1. tetragonal ordered Si0.5Ge2.5N4 (I-4, tetragonal): DFT-LDA mean electron effective mass 0.30 m_e
2. GeSiO4 (Cmmm), (010) surface, 12.3 Å film: PET-MAD-S 1.6 (machine-learned potential) surface energy 1.20 J/m2
3. Fe3PdPt3Ni5 (Pmmm), Cu substituting for Ni (site 1 of 3), 10% Cu: DFT (PBEsol) lattice constant a 3.686 Å, lattice constant b 3.726 Å, lattice constant c 10.80 Å, mean distance from the doped site to its 12 nearest neighbours 2.559 Å, change in volume per atom 0.384 %
4. hexagonal TaTiSi2 (P-6m2, hexagonal), (010) surface, 4.4 Å thin film: DFT (PBEsol) computed band gap 0.00 eV
5. orthorhombic WNbGeSi3 (Amm2, orthorhombic), neutral Ge-on-W antisite (Ge_W), 36-atom simulation cell: DFT (PBEsol) density of states within about 0.4 eV of the Fermi level 0.329 states/eV per atom
6. tetragonal ordered Hf0.5Ti0.5O2 (I-4m2, tetragonal), (100) surface, 3.9 Å thin film: DFT (PBEsol) ionization energy 7.25 eV
7. rhombohedral ordered Mg0.5Zn0.5O (R3m, rhombohedral), neutral O self-interstitial (O_i), pure-element reservoirs, 28-atom supercell: PBE+D3(BJ) (remark: doubtful: it includes the strain energy of another functional's geometry) formation energy 1.53 eV
8. triclinic Se2S (P1, triclinic): PBE+D3(BJ) computed band gap 0.95 eV
9. monoclinic Pb7S6Se (C2/m, monoclinic), (110) surface, 8.3 Å thin film: DFT (PBEsol) electron affinity 3.61 eV
10. trigonal MoTiS3Te (P3m1, trigonal), Ti-site Fe (Fe_Ti), 1 of 4 replaced: MACE-MPA-0 (machine-learned potential) (remark: doubtful: it includes the strain energy of another functional's geometry) substitution energy 1.86 eV
11. monoclinic Al3Ga4As7 (Cm, monoclinic), neutral Al-on-As antisite (Al_As) (site 3 of 7), 42-atom simulation cell: DFT (PBE) (remark: doubtful: the moment doesn't fit the electron count, so bands are partly filled on this k-mesh) net spin moment of the cell 0.685 μB, largest spin moment on one atom 0.055 μB
12. tetragonal ordered Al0.5Ga0.5As (P-4m2, tetragonal), (100) surface, 14.3 Å thin film: HSE06@PBE computed smallest direct gap 1.829 eV
13. orthorhombic ordered W0.5Mo0.5Si2 (Cmmm, orthorhombic), (010) surface, 11.7 Å thin film: DFT (PBEsol) mean distance to the nearest neighbour 2.548 Å, distance between the film's outermost nuclei 10.24 Å, shortest distance between two atoms 2.507 Å
14. orthorhombic vanadium oxymonochloride (VOCl) (Pmmn, orthorhombic): DFT-LDA (remark: doubtful: it includes the strain energy of another functional's geometry) formation energy -1.99 eV/atom; vs expt.: formation enthalpy = -607 kJ/mol (298.15 K)
15. monoclinic Cu2CdMgO4 (Pm, monoclinic): DFT (PBE) (remark: doubtful: the run may have ended in a false, metastable or unconverged electronic or spin state) density of states within about 0.4 eV of the Fermi level 0.652 states/eV per atom, largest spin moment on one atom 0.000 μB
16. tetragonal Mg2SO (P4/mmm, tetragonal): mBJ computed band gap 4.62 eV
17. rhombohedral CuAl (R-3m, rhombohedral), (11-20) surface, 4.1 Å thin film: PET-OMAD-S (machine-learned potential) surface energy 1.49 J/m2
18. tetragonal NiPdGe (P4/nmm, tetragonal): DFT (PBEsol) volume 13.3 Å³/atom
19. rhombohedral AlGaPSb (R3m, rhombohedral), neutral Ga-on-P antisite (Ga_P), pure-element reservoirs, 28-atom supercell: PET-OMAD-S (machine-learned potential) formation energy 1.67 eV
20. SnPbSi4Ge6 (Pm): r2SCAN meta-GGA mean distance from Sn to its 4 nearest neighbours 2.612 Å, mean distance from Pb to its 4 nearest neighbours 2.661 Å
21. hexagonal NbHfN2 (P-6m2, hexagonal), (11-20) surface, 4.6 Å thin film: PET-OMat-S (machine-learned potential) surface energy 2.10 J/m2
22. fcc copper, (111) surface, 4.1 Å thin film: DFT (PBEsol) surface energy 1.59 J/m2; vs expt.: Cu (Fm-3m): mean surface energy = 1.67 J/m² (near melting point)
23. monoclinic MoZr3C4 (C2/m, monoclinic), Zr-site Sc (Sc_Zr) (site 2 of 2), x_Sc = 8.33%: DFT (PBEsol) lattice constant a 10.72 Å, lattice constant b 3.229 Å, lattice constant c 5.592 Å, mean distance from the doped site to its 6 nearest neighbours 2.289 Å, change in volume per atom -0.398 %
24. ScGeBiTe4 (R3m), sheet, 1 layer: r2SCAN meta-GGA (remark: doubtful) ionization energy 5.99 eV
25. lead monoselenide (PbSe), slab model of the (001) surface, ~9 Å thick, outermost Pb replaced by Sn: DFT-LDA electron affinity 4.32 eV
26. cassiterite (tin(IV) oxide), (100) surface, 4.8 Å thin film: HSE06 hybrid DFT electron affinity 5.92 eV; vs expt.: SnO2 (P42/mnm): electron affinity = 4.3 eV
27. LaPd2Ge2 (I4/mmm), (100) surface, 6.6 Å film: DFT (PBE) work function 3.91 eV
28. monoclinic NiMg3F8 (P2/m, monoclinic), F-site O (O_F) (site 2 of 4), x_O = 12.5%: HSE06 hybrid DFT computed gap between filled and empty levels 2.762 eV, net spin moment of the cell 3 μB, largest spin moment on one atom 1.793 μB
29. rhombohedral ordered InAs0.2Sb0.8 (R3m, rhombohedral): MACE-MPA-0 (machine-learned potential) formation energy -0.13 eV/atom
30. tetragonal Ni2CoFe3 (P4/mmm, tetragonal): MACE-MPA-0 (machine-learned potential) formation energy -0.01 eV/atom
31. Mo2W2S5Se3, 2D slab: DFT-LDA (remark: doubtful) electron affinity 3.99 eV
32. rutile HfO2 (P42/mnm), (001) surface, 8.0 Å film: DFT (PBE) computed smallest direct gap 3.244 eV; vs expt.: bulk HfO2 (monoclinic, P21/c): smallest direct gap = 5.61 eV (powder, 300 K, diffuse reflectance)